At the HSE level, the (110) surface of AgAlO2 in I-42d (8.7 Å film) shows a calculated band gap of 2.56 eV. In the lab, AgAlO2 (Pna21) shows an optical gap of 2.95 eV (at an unstated temperature, on a powder).
According to HSE, the (11-20) surface of Al4P2AsSb in P3m1 (8.0 Å film) has a calculated band gap of 1.88 eV.
At the SCAN+rVV10 level, In$_2$Mg$_4$N in I4$_1$/amd, #141 shows a calculated band gap of 0.00 eV.
According to HSE, Al$_2$Ga$_4$Ca$_3$ in C2/m, #12 has a calculated band gap of 0.00 eV.